Zn10SSe8Te (Cm)
functional: PBE0@PBE
theoretical lowest direct bandgap: 2.673 eV

Cs3Bi (Fm-3m), at 2 GPa
functional: DFT-PBE
theoretical lowest direct bandgap: 1.108 eV

cubic H6Mg2Os (#225)
functional: HSE06@PBE
theoretical lowest direct bandgap: 4.590 eV

WMoTe4, sheet
functional: HSE06@PBE
theoretical lowest direct bandgap: 1.537 eV

monoclinic AlIn3N4 (#7)
functional: HSE06@PBE
theoretical lowest direct bandgap: 1.407 eV

HfSSe (P3m1)
functional: GW (G0W0 from PBE)
theoretical lowest direct bandgap: 2.422 eV

BiSbSe3, two-dimensional structure, +0.75% biaxial strain in its plane
functional: PBE0@PBE
theoretical lowest direct bandgap: 2.013 eV

rhombohedral CdPSbSn (#160)
functional: RPBE
remark: doubtful: the gap is so narrow that the bands may be crossed or inverted
theoretical lowest direct bandgap: 0.106 eV

W4Se3Te5 (P3m1), +0.8% biaxial strain in the (0001) plane
functional: HSE06@PBE
theoretical lowest direct bandgap: 1.340 eV

monoclinic AsGa3P2 (#8)
functional: HSE06@PBE
theoretical lowest direct bandgap: 1.821 eV

cubic BaLaO6PPb (#216), +3% biaxial strain in the (001) plane
functional: HSE06@PBE
theoretical lowest direct bandgap: 4.309 eV

GeSe, sheet, +3% biaxial strain in its plane
functional: DFT (r2SCAN)
theoretical lowest direct bandgap: 1.532 eV

trigonal Cd2MgO4Zn (#156), -3% biaxial strain in the (0001) plane
functional: HSEsol
theoretical lowest direct bandgap: 1.236 eV

rock-salt aluminum nitride
functional: HSE06@PBE
theoretical lowest direct bandgap: 7.116 eV
experimental value: AlN (F-43m): smallest direct gap = 5.93 eV (film, spectroscopic ellipsometry)

HfO2 (C2/m), +1.6% biaxial strain in the (100) plane
functional: HSE06@PBE
theoretical lowest direct bandgap: 6.977 eV
experimental value: unstrained HfO2 (monoclinic, P21/c): smallest direct gap = 5.61 eV (powder, 300 K, diffuse reflectance)

monoclinic Au7NaO4 (#12)
functional: DFT-PBEsol
theoretical lowest direct bandgap: 0.667 eV